Computed values

monoclinic Zn2BaCs2Se4 (space group C2/m) / SevenNet-0+D3(BJ) (machine-learned potential) / volume 32.4 Å³/atom
orthorhombic Ga2Ca5P4 (space group Cmce), under an applied pressure of 2 GPa / DFT (PBEsol) / volume 24.9 Å³/atom
tetragonal Ga12AuPtSr2 (space group I4/mmm) / DFT (r2SCAN) / volume 19.7 Å³/atom
CsCl-type AlIr, under an applied pressure of 12 GPa / DFT (PBEsol) / volume 12.8 Å³/atom
C2H6Zn (space group P21/c) / SevenNet-l3i5+D3(BJ) (machine-learned potential) (remark: doubtful: it relaxed to a cell whose proportions differ from the given one's by over 8%) / volume 9.8 Å³/atom; vs experiment: volume = 10.61 Å³/atom (150 K, diffraction)
L10 FeNi (space group P4/mmm) / PET-OMat-S (machine-learned potential) / volume 11.2 Å³/atom; vs experiment: volume = 11.49 Å³/atom (diffraction)
orthorhombic AlNi2Sr2 (space group Immm) / DFT (PBEsol) / volume 22.4 Å³/atom
monoclinic C9H6CrO3 (benzene chromium tricarbonyl) (space group P2_1/m) / rVV10 / volume 10.8 Å³/atom; vs experiment: volume = 11.10 Å³/atom (100 K, diffraction)
monoclinic BaLi2GeS3Se (space group Cm) / DFT (r2SCAN) / volume 23.3 Å³/atom
Cu2Sb-type manganese aluminum germanide / DFT (PBEsol) / volume 14.4 Å³/atom; vs experiment: volume = 15.15 Å³/atom (diffraction)
monoclinic AuCu3Pd (space group Cm) / DFT (r2SCAN) / volume 13.5 Å³/atom
cubic NiSeTe (space group P2_13), under an applied pressure of 2.5 GPa / DFT (r2SCAN) / volume 19.0 Å³/atom
rhombohedral PdCo4 (space group R-3m), ferromagnetic order / optB88-vdW / volume 11.9 Å³/atom
rhombohedral ZnCdTe2 (space group R3m), under biaxial strain of -3% in the (0001) plane / bond-order (force field) / volume 29.5 Å³/atom
Ag3Ga (space group Pm-3m) / optPBE-vdW / volume 17.8 Å³/atom
L12 Pd3Cr, under biaxial strain of -0.8% in the (001) plane / MACE-MPA-0 (machine-learned potential) / volume 15.0 Å³/atom
orthorhombic CS2 (carbon disulfide) (space group Pbcn), under an applied pressure of 1.5 GPa / r2SCAN+D3(BJ) / volume 22.7 Å³/atom
hexagonal CuLuO2 (space group P6_3/mmc) / PBEsol+U+D3 / volume 14.3 Å³/atom
Rb2LaInTe4 (space group P2/m) / SevenNet-0 (machine-learned potential) / volume 39.7 Å³/atom
niobium gallium carbide MAX phase, +0.5% [0001] uniaxial strain / r2SCAN+SOC / volume 14.5 Å³/atom
scheelite-type barium molybdate (space group I4_1/a), +1.5% [100] uniaxial strain / DFT (PBEsol) / volume 16.4 Å³/atom; vs experiment: unstrained BaMoO4 (I41/a): volume = 16.67 Å³/atom (298 K, diffraction)
tetragonal PtIr5 (space group P4/mmm) / GAM / volume 14.6 Å³/atom
rhombohedral SnCdPb2Te4 (space group R3m) / DFT (r2SCAN) / volume 32.5 Å³/atom
monoclinic HgBr3 (space group C2) / vdW-DF2 (remark: doubtful: it relaxed to a cell whose proportions differ from the given one's by over 8%) / volume 36.6 Å³/atom
ZrHfCu (space group P4/mmm) / PET-OMat-S (machine-learned potential) / volume 19.1 Å³/atom
tetragonal Nb5S2 (space group I4/mmm) / vdW-DF-C09 / volume 16.7 Å³/atom
SiH4 (space group I-43m), at 1 GPa / r2SCAN+D3(BJ) / volume 11.3 Å³/atom
MgIn2P2 (space group P63/mmc) / MS1 / volume 22.9 Å³/atom
NbNi4Al (space group F-43m) / PET-OMat-S (machine-learned potential) / volume 12.5 Å³/atom
triclinic C8H5ClN4 (space group P-1) / r2SCAN+D3(BJ) / volume 11.0 Å³/atom; vs experiment: volume = 11.48 Å³/atom (187 K, diffraction)
delafossite LaCuO2 (space group R-3m), -3% biaxial strain in the (11-20) plane / vdW-DF / volume 18.6 Å³/atom; vs experiment: unstrained LaCuO2 (R-3m): volume = 18.10 Å³/atom (diffraction)
triclinic C7H5NO5 (space group P-1), under biaxial strain of -1.6% in the (100) plane / PET-OMat-S+D3(BJ) (machine-learned potential) / volume 9.7 Å³/atom; vs experiment: unstrained C7H5NO5 (P-1): volume = 9.91 Å³/atom (120 K, diffraction)